Compound & Space group & System & experiment & Theory & Remark & Result \\
\hline
RuCuP & F-43m, no. 216 & in the unit cell of RuPdP & - & DFT-r2SCAN & - & lowest ω_opt(Γ) (< 0 if imaginary) 182.1 1/cm \\
BaInGa3 & I-4m2, no. 119 & - & - & DFT-HSE06 & without LO-TO splitting & highest optical phonon frequency at Γ 208 1/cm \\
wurtzite indium arsenide & - & -1.5% (0001) biaxial strain & InAs (P63mc): thermal conductivity = 14 W/(m K) (nanostructure, 70 nm, along c, 295 K, 3-omega on suspended single nanowires) & DFT-r2SCAN & - & lowest ω_opt(Γ) (< 0 if imaginary) 41.11 1/cm; average κ_L at 300 K 26.79 W m⁻¹ K⁻¹; lattice thermal conductivity perpendicular to the c axis at 300 K 26.10 W m⁻¹ K⁻¹; lattice thermal conductivity in the c direction at 300 K 28.16 W m⁻¹ K⁻¹; isotopically pure lattice thermal conductivity κ_pure at 300 K, averaged over x, y and z 26.84 W m⁻¹ K⁻¹ \\
FeRu3Si4 & Im-3m, no. 229 & - & - & DFT-r2SCAN & - & compression modulus 274 GPa \\
beryllium telluride (BeTe) & F-43m, no. 216 & under uniaxial strain of +0.75% in the [001] direction & unstrained BeTe (zincblende, F-43m): hole mobility = 20 cm²/(V s) (298 K) & PBEsol on HSE06 bands+SOC & - & directionally averaged electron mobility at 300 K 372.8 cm² V⁻¹ s⁻¹; longitudinal electron mobility (parallel to stress, 300 K) 505.1 cm² V⁻¹ s⁻¹; μ_n (⊥ stress, avg., 300 K) 306.7 cm² V⁻¹ s⁻¹; hole mobility μ_h at 300 K (averaged over directions) 499.5 cm² V⁻¹ s⁻¹; 300 K mobility of holes in the loading direction 478.8 cm² V⁻¹ s⁻¹; mean hole mobility transverse to the applied stress at 300 K 509.8 cm² V⁻¹ s⁻¹ \\
La2Pd2PAsO2 & P4mm, no. 99 & - & - & DFT-PBEsol & - & ΔE_f -1.96 eV/atom \\
ZrAuBr6 & P-1, no. 2 & - & - & HSE06+D3(BJ) & - & lowest ω_opt(Γ) (< 0 if imaginary) 38.60 1/cm \\
CsVOBrCl3 & P1 & +2% biaxial strain in the (100) plane & - & DFT-PBEsol & doubtful & total (electronic + ionic) dielectric constant 7.3 \\
lithium hydride (LiH) & R3m, no. 160 & -4.5% (0001) biaxial strain & - & TPSSh & - & calculated band-gap energy 4.33 eV \\
Cu2Se & Pn-3m & - & Cu2Se (F-43m): volume = 16.60 Å³/atom (diffraction) & DFT (LDA) & - & volume 22.4 Å3/atom \\
LaRhBN & P4/nmm, no. 129 & - & - & DFT (LDA) & - & volume 13.5 Å3/atom \\
TiPtS2Se2 & Cm, no. 8 & - & - & vdW-DF-cx & doubtful: it includes the strain energy of another functional's geometry & ΔE_f -0.93 eV/atom \\